{"formula": "C4 Co1 Cs1 O4", "sg": "#82", "case": "neutral vacant C site (Va_C), supercell of 40 atoms", "xc": "DFT-HSE06", "computed maximum gap around the Fermi energy [eV]": 3.738, "computed E_LUMO − E_HOMO [eV]": 3.738, "net spin magnetic moment per cell [μ_B]": 2, "maximum local spin moment [μ_B]": 1.700}
{"formula": "Bi2 O9 Si3", "sg": "#176", "case": "S incorporated on the O sublattice (S_O) (next to 2 Si), 1 out of 18", "xc": "DFT-HSE06", "computed maximum gap around the Fermi energy [eV]": 4.616, "computed E_LUMO − E_HOMO [eV]": 4.616}
{"formula": "γ-GaSe", "case": "Re incorporated on the Ga sublattice (Re_Ga) (site 2 of 2), 12.5% Re doping", "xc": "r2SCAN+rVV10", "remark": "doubtful", "computed maximum gap around the Fermi energy [eV]": 0.422, "experimental value": "undoped GaSe (R3m): band gap 2.0 eV"}
{"formula": "I", "sg": "#13", "case": "neutral single vacancy (Va_I) (site 2 of 2), supercell of 32 atoms", "xc": "HSE06+D3(BJ)", "remark": "doubtful", "computed maximum gap around the Fermi energy [eV]": 0.446, "experimental value": "undoped I2 (orthorhombic): band gap 1.3 eV (approximate value)"}
{"formula": "Ga2 In1 O6 Sc1", "sg": "#8", "case": "neutral vacant Ga site (Va_Ga) (4-fold site), supercell of 30 atoms", "xc": "DFT-r2SCAN", "remark": "doubtful", "computed maximum gap around the Fermi energy [eV]": 1.474}
{"formula": "Cl6 Ir1 Na1 Rb2", "sg": "#87", "xc": "DFT-HSE06", "computed maximum gap around the Fermi energy [eV]": 3.273, "computed E_LUMO − E_HOMO [eV]": 3.273}
{"formula": "α-TeO₂", "sg": "#92", "case": "W incorporated on the Te sublattice (W_Te), 1 out of 8", "xc": "DFT-PBEsol", "computed maximum gap around the Fermi energy [eV]": 1.665, "computed E_LUMO − E_HOMO [eV]": 0.000, "experimental value": "undoped TeO2 (P43212): band gap 3.69 eV (powder, 295 K, diffuse reflectance)"}
{"formula": "ordered Hg₀.₂₅Zn₀.₇₅S₀.₇₅Se₀.₂₅", "sg": "#160", "case": "neutral Se-on-S antisite (Se_S) (site 5 of 6), supercell of 48 atoms", "xc": "DFT-PBEsol", "computed maximum gap around the Fermi energy [eV]": 0.399, "computed E_LUMO − E_HOMO [eV]": 0.399}
{"formula": "Ca1 In2 O4", "sg": "#63", "xc": "DFT-HSE06", "computed maximum gap around the Fermi energy [eV]": 3.215, "computed E_LUMO − E_HOMO [eV]": 3.215, "experimental value": "Ca1 In2 O4 (orthorhombic, Pnma): band gap 3.88 eV (powder, diffuse reflectance)"}
{"formula": "H2 I1 Li1 Se1", "sg": "#51", "case": "neutral interstitial H (Hᵢ), supercell of 40 atoms", "xc": "DD-RSH-CAM", "remark": "doubtful", "computed maximum gap around the Fermi energy [eV]": 3.073}
{"formula": "rhombohedral BiAlO₃", "sg": "#161", "case": "vanadium incorporated on the Bi sublattice, 1 out of 8", "xc": "DFT-r2SCAN", "computed maximum gap around the Fermi energy [eV]": 2.079}
{"formula": "Ag1 H1 S1", "sg": "#12", "xc": "DFT (LDA)", "computed maximum gap around the Fermi energy [eV]": 0.287, "computed E_LUMO − E_HOMO [eV]": 0.287}
{"formula": "ordered TiCl₁.₅I₁.₅", "sg": "#38", "xc": "SOGGA", "remark": "doubtful", "computed maximum gap around the Fermi energy [eV]": 0.390}
{"formula": "zincblende MgSe", "case": "S incorporated on the Se sublattice (S_Se), 1 out of 27", "xc": "HISS", "computed maximum gap around the Fermi energy [eV]": 4.144, "computed E_LUMO − E_HOMO [eV]": 4.144, "experimental value": "undoped MgSe (zinc blende, F-43m): band gap 4.05 eV (300 K)"}
{"formula": "Ga4 O7 Sr1", "sg": "#15", "case": "P incorporated on the O sublattice (P_O) (site 1 of 4), 1 out of 14", "xc": "DD-r2SCANH", "remark": "doubtful: the k-mesh, or the interpolation on it, may be too coarse", "computed maximum gap around the Fermi energy [eV]": 0.920, "net spin magnetic moment per cell [μ_B]": 0.000, "maximum local spin moment [μ_B]": 0.000}
{"formula": "SrB2S4", "sg": "P2/m", "case": "O substituting for S (site 2 of 2), 1 in 16", "xc": "DFT-PBEsol", "computed maximum gap around the Fermi energy [eV]": 2.299, "computed E_LUMO − E_HOMO [eV]": 2.299}